Simulation summary

HSEsol gives Si4C3Ge (No. 215) (at p = 6 GPa) a computed VBM–CBM gap of 0.00 eV.
HSE06+D3(BJ) gives 1T-titanium diselenide a density of states N(E) averaged over approximately E_F ± 0.2 eV of 0.102 states/eV per atom.
HSE12 predicts that HfAuGa (No. 216) has a computed VBM–CBM gap of 0.93 eV.
HSE06 gives Li2CdSnSe4 (No. 121) a largest normal-mode wavenumber at the simulation cell's Brillouin-zone center of 341.7 cm⁻¹.
rigid-ion Morse (force field) predicts that Mg2SiO4 (Fddd) has an energy relative to the Fd-3m phase of 145.3 meV atom⁻¹.
r2SCAN gives potassium lanthanum fluoride (No. 123) a formation energy from the elements of -4.04 eV atom⁻¹.
r2SCAN+D3(BJ) gives AuN2Te (No. 2) a formation energy from the elements of 0.00 eV atom⁻¹.
GW (G₀W₀@PBE) gives zinc-blende aluminum arsenide (at p = 4.5 GPa) a computed VBM–CBM gap of 1.95 eV. Experimentally, AlAs (zinc blende, F-43m) at ambient pressure has a band gap of 2.1 eV (photoresponse of surface barrier contact).
PBEsol gives BaSm2O3 (P-3m1) (on the lattice of BaLa2O3) a lowest Γ-point phonon frequency excluding acoustic modes (imaginary reported as negative) of 67.26 cm⁻¹.
LDA predicts that Cu5Ga (No. 65) (under biaxial strain of +2% in the (001) plane, other dimensions fixed) has a density of states N(E) averaged over approximately E_F ± 0.2 eV of 0.315 states/eV per atom.
SevenNet-0 (machine-learned potential) predicts that CsKSbF6 (P3m1) (remark: without LO-TO splitting) has a maximum zone-center phonon frequency (no LO-TO splitting) of 478 cm⁻¹.
r2SCAN gives CdZnAl4O8 (F-43m) (remark: without LO-TO splitting) a maximum zone-center phonon frequency (no LO-TO splitting) of 841 cm⁻¹.
r2SCAN gives AgAsO3 (No. 12) a computed lowest direct band-gap energy E_dir of 0.789 eV.
HSE06+BSE gives ordered Sc0.25In0.5Al0.25N (No. 166) a n_BSE(589 nm) of 2.827.
PET-OMat-S (machine-learned potential) gives iron dicarbide (No. 59) a formation energy from the elements of 0.47 eV atom⁻¹.
r2SCAN gives AgCdHgGaTe4 (No. 82) a D_calc of 6.296 g/cc, a mean distance to the closest neighbouring atom of 2.713 Å, a cell length a of 6.461 Å, a c-axis length of 12.65 Å, an average distance d_avg from Cd to the 4 nearest atoms of 2.832 Å and an average distance d_avg from Hg to the 4 nearest atoms of 2.840 Å.